DFT results

ZrMoN<sub>2</sub> (space group No. 187), (0001) in-plane biaxial strain of +1.5%, no out-of-plane cell relaxation
functional: r2SCAN+rVV10
density of states within about 0.2 eV of the Fermi level: 0.216 states/eV per atom

MoReS<sub>6</sub> (space group No. 83)
functional: PBE
density of states within about 0.2 eV of the Fermi level: 0.358 states/eV per atom

Ba<sub>3</sub>N (space group No. 193), uniaxial strain ∥ [0001]: +1%
functional: r2SCAN+D4
density of states within about 0.2 eV of the Fermi level: 0.706 states/eV per atom

TiTaNbC<sub>3</sub> (space group No. 107), under uniaxial strain of +1% in the [110] direction, other dimensions fixed
functional: r²SCAN
density of states within about 0.2 eV of the Fermi level: 0.318 states/eV per atom
energy relative to the unstrained cell: 2.130 meV/atom
uniaxial stress, positive in tension: 6.409 GPa

AuCuCd₂Pb₂ (space group F222, orthorhombic)
functional: PBE
density of states within about 0.2 eV of the Fermi level: 0.350 states/eV per atom

Na2CrO2 (space group Immm)
functional: TPSS
density of states within about 0.2 eV of the Fermi level: 0.415 states/eV per atom
spin polarisation near the Fermi level: 70.52 %
largest spin moment on one atom: 3.148 μB

MnCo<sub>6</sub>Pt (space group No. 123), uniaxial strain ∥ [110]: +1%
functional: PBEsol
remark: doubtful
density of states within about 0.2 eV of the Fermi level: 1.143 states/eV per atom
spin polarisation near the Fermi level: -55.13 %
largest spin moment on one atom: 2.516 μB
energy relative to the unstrained cell: 1.271 meV/atom
uniaxial stress, positive in tension: 3.449 GPa

hexagonal MoP, (0001) in-plane biaxial strain of +1%
functional: PBE
density of states within about 0.2 eV of the Fermi level: 0.443 states/eV per atom
mean Fermi velocity: 5.609 10⁵ m/s
energy relative to the unstrained cell: 3.166 meV/atom
mean in-plane stress, positive in tension: 3.558 GPa

Cs2HgGeCl6 (space group Amm2), -0.75% uniaxial strain along [001]
functional: PBEsol
density of states within about 0.2 eV of the Fermi level: 0.051 states/eV per atom
energy relative to the unstrained cell: 0.118 meV/atom
uniaxial stress, positive in tension: -0.174 GPa

Y<sub>2</sub>Au<sub>2</sub>MgSn (space group No. 156)
functional: revPBE
density of states within about 0.2 eV of the Fermi level: 0.782 states/eV per atom

Sr<sub>2</sub>NbTiO<sub>6</sub> (space group No. 123), (001) in-plane biaxial strain of +4.5%, no out-of-plane cell relaxation
functional: PBEsol
density of states within about 0.2 eV of the Fermi level: 0.231 states/eV per atom
energy relative to the unstrained cell: 63.32 meV/atom
mean in-plane stress, positive in tension: 16.05 GPa

Hf4TiCN4 (space group R3m)
functional: PBE
density of states within about 0.2 eV of the Fermi level: 0.308 states/eV per atom

Ge<sub>5</sub>Si<sub>2</sub>C<sub>3</sub> (space group No. 160), +2.4% shear, axes [0001] and [11-20]
functional: PBE+D3(BJ)
density of states within about 0.2 eV of the Fermi level: 0.174 states/eV per atom

HfAuGa (space group No. 187), (0001) in-plane biaxial strain of +4.5%, no out-of-plane cell relaxation
functional: revPBE
density of states within about 0.2 eV of the Fermi level: 0.490 states/eV per atom

Zr<sub>3</sub>CN<sub>2</sub> (space group No. 71), +3.6% shear, axes [001] and [010]
functional: LDA
density of states within about 0.2 eV of the Fermi level: 0.289 states/eV per atom

AlCu (space group No. 187)
functional: r²SCAN
density of states within about 0.2 eV of the Fermi level: 0.214 states/eV per atom
mean Fermi velocity: 8.692 10⁵ m/s

MoGa (space group No. 63)
functional: r²SCAN
density of states within about 0.2 eV of the Fermi level: 0.738 states/eV per atom
mean Fermi velocity: 3.902 10⁵ m/s

TaMoS3Se (space group P3m1), +3% biaxial strain in the (0001) plane
functional: r2SCAN+rVV10
density of states within about 0.2 eV of the Fermi level: 0.415 states/eV per atom

TaWSe4 (space group P-6m2), +1% uniaxial strain along [11-20]
functional: optB88-vdW
density of states within about 0.2 eV of the Fermi level: 0.437 states/eV per atom

CuS (space group No. 131)
functional: PBEsol
density of states within about 0.2 eV of the Fermi level: 0.380 states/eV per atom
mean Fermi velocity: 6.411 10⁵ m/s

CrTeO₆ (space group P4mm, tetragonal)
functional: LDA+U
density of states within about 0.2 eV of the Fermi level: 0.117 states/eV per atom

awaruite (Ni<sub>3</sub>Fe)
functional: vdW-DF-C09
density of states within about 0.2 eV of the Fermi level: 0.745 states/eV per atom
mean Fermi velocity: 2.965 10⁵ m/s
spin polarisation near the Fermi level: -57.63 %
shear modulus (Hill average): 100.3 GPa
Young's modulus (Hill average): 261.5 GPa
elastic constant C11: 302.0 GPa
measured: C11 246 GPa (298 K)

V<sub>3</sub>C<sub>2</sub>F (space group No. 115)
functional: PBE+U
density of states within about 0.2 eV of the Fermi level: 0.237 states/eV per atom
spin polarisation near the Fermi level: 88.07 %
largest spin moment on one atom: 1.954 μB

Sb (space group Fm-3m)
functional: LDA
density of states within about 0.2 eV of the Fermi level: 0.681 states/eV per atom
mean Fermi velocity: 14.12 10⁵ m/s

MnAs (space group No. 194), hexagonal wurtzite as starting point
functional: PBEsol
remark: not the ground state
density of states within about 0.2 eV of the Fermi level: 0.965 states/eV per atom
spin polarisation near the Fermi level: -20.98 %
largest spin moment on one atom: 3.120 μB
energy relative to the Pnma structure: 439.5 meV/atom
measured: ordered moment 2.7 μB (NiAs type, powder, for Mn, 293 K, magnetic form factor extrapolated to zero scattering vector, neutron diffraction)

Ni (space group No. 225)
functional: PBEsol
density of states within about 0.2 eV of the Fermi level: 1.616 states/eV per atom
mean Fermi velocity: 2.942 10⁵ m/s
spin polarisation near the Fermi level: -79.19 %
largest spin moment on one atom: 0.709 μB
measured: ordered moment 0.6 μB (for Ni, reduced to saturation at 0 K)

Cr<sub>2</sub>SbTe (space group No. 187), (0001) in-plane biaxial strain of +2.4%, no out-of-plane cell relaxation
functional: r²SCAN
density of states within about 0.2 eV of the Fermi level: 0.314 states/eV per atom
mean Fermi velocity: 4.614 10⁵ m/s
spin polarisation near the Fermi level: 91.67 %
largest spin moment on one atom: 3.709 μB
energy relative to the unstrained cell: 12.58 meV/atom
mean in-plane stress, positive in tension: 3.563 GPa

Ni<sub>4</sub>GeSi<sub>3</sub> (space group No. 146), (10-10) in-plane biaxial strain of +1.5%
functional: LDA
density of states within about 0.2 eV of the Fermi level: 0.372 states/eV per atom

Eu<sub>2</sub>STe (space group No. 166)
functional: WC
remark: doubtful
density of states within about 0.2 eV of the Fermi level: 0.697 states/eV per atom
spin polarisation near the Fermi level: 82.38 %

TiSnSe<sub>4</sub>, 2D sheet
functional: PBE
density of states within about 0.2 eV of the Fermi level: 0.202 states/eV per atom

TaMoSe<sub>3</sub>Te, 2D sheet
functional: r²SCAN
density of states within about 0.2 eV of the Fermi level: 0.474 states/eV per atom

low-temperature phase MnBi (space group No. 194)
functional: PBEsol
density of states within about 0.2 eV of the Fermi level: 0.492 states/eV per atom
mean Fermi velocity: 5.667 10⁵ m/s
spin polarisation near the Fermi level: 6.15 %
largest spin moment on one atom: 3.290 μB
measured: ordered moment 3.8 μB (NiAs type, powder, for Mn, 293 K, magnetic form factor extrapolated to zero scattering vector, neutron diffraction)